crystal; space group; case; functional; remark; result; measured
Au3Ag; P-6m2; (11-20) surface, 4.3 Å film; DFT (r2SCAN); doubtful; density of states within about 0.2 eV of the Fermi level 0.234 states/eV per atom; -
rhombohedral Mo₃Sn₂V₃; R32, rhombohedral; Mo_Sn⁰, 32-atom cell, from the pure elements; DFT (PBEsol); -; defect formation energy 0.74 eV; -
trigonal Cl₆GeScTl; P312, trigonal; (11-20) facet, 13.4 Å film; DFT (LDA); -; calculated smallest direct gap 3.122 eV; -
tetragonal Nb₂Si₂V; P4/mbm, tetragonal; (100) facet, 13.0 Å film; HISS; -; density of states within about 0.2 eV of the Fermi level 0.236 states/eV per atom; -
orthorhombic BrO₄Rb; Pnma, orthorhombic; V_O⁰ (site 1 of 3), 48-atom cell; DFT (r2SCAN); -; "calculated widest gap near the Fermi level 3.662 eV; calculated gap between filled and empty levels 3.662 eV"; -
rhombohedral Mo₃Ta₃W₂; R-3m, rhombohedral; -; r2SCAN+SOC; -; density of states within about 0.4 eV of the Fermi level 0.531 states/eV per atom; -
CrSi2-type tantalum digermanide; -; (11-20) facet, 9.1 Å film; PET-MAD-S 1.6 (machine-learned potential); -; surface energy 1.55 J/m²; -
orthorhombic FeLaSi₂; Cmcm, orthorhombic; (100) facet, 10.3 Å film; optB88-vdW; doubtful: it includes the strain energy of another functional's geometry; surface energy 1.84 J/m²; -
hexagonal barium monoxide; P6₃/mmc, hexagonal; (10-10) facet, 7.8 Å film; hybrid DFT (HSE06); -; electron affinity 0.88 eV; BaO (Fm-3m): electron affinity = 0.6 eV (approximate, oxide cathode, photoemission and absorption thresholds)
monoclinic ordered Sn₀.₁₂₅Ge₀.₇₅Si₀.₁₂₅; Cm, monoclinic; In_Ge (site 4 of 12), 1 in 36; GFN1-xTB (tight binding); -; density of states within about 0.4 eV of the Fermi level 0.124 states/eV per atom; -
D022 NbPd₃; I4/mmm, tetragonal; -; DFT (r2SCAN); -; "lattice constant a 3.900 Å; lattice constant c 8.030 Å"; a = 3.895, c = 7.913 Å (diffraction)
tetragonal Ag₂GaSe₄Sn; I-4, tetragonal; V_Ag⁰ (site 2 of 2), 40-atom cell; r2SCAN+D3(BJ); -; density of states within about 0.4 eV of the Fermi level 0.147 states/eV per atom; -